Calculated properties

1. GaBAs2 in P-4m2: DFT-r2SCAN lattice constant a 3.661 Å, lattice constant c 5.362 Å, density 5.322 g/cm³, mean distance to the nearest neighbour 2.217 Å, shortest distance from Ga to its first shell of neighbours 2.388 Å, longest distance from Ga to its first shell of neighbours 2.388 Å
2. trigonal Ti2Mo in P-3m1, no. 164: DFT-PBE calculated band gap 0.00 eV
3. cubic AgAl3 in Pm-3m, no. 221: DFT-PBEsol density of states within about 0.2 eV of the Fermi level 0.341 states/eV per atom, shear modulus (Hill average) 23.55 GPa, Young's modulus (Hill average) 65.05 GPa, elastic constant C11 152.9 GPa, elastic constant C12 60.32 GPa, elastic constant C44 14.44 GPa
4. cubic Na2ZnGe in F-43m, no. 216: DFT-PBEsol lowest optical phonon at the zone centre (negative if imaginary) 117.5 cm⁻¹
5. cubic HfTi3Ni4Sn4 in P-43m, no. 215: PET-OMAD-S (machine-learned potential) volume 17.3 Å³/atom
6. antifluorite Rb2S in Fm-3m: DFT-PBEsol volume 37.5 Å³/atom; vs measured: volume = 37.31 Å³/atom (diffraction)
7. W2Ta in P-3m1: DFT-r2SCAN phonon-limited resistivity at 300 K 4.3 μΩ cm
8. c-BN, +2% (110) biaxial strain: DFT-PBE hole mass (harmonic mean over directions) 0.539 m_e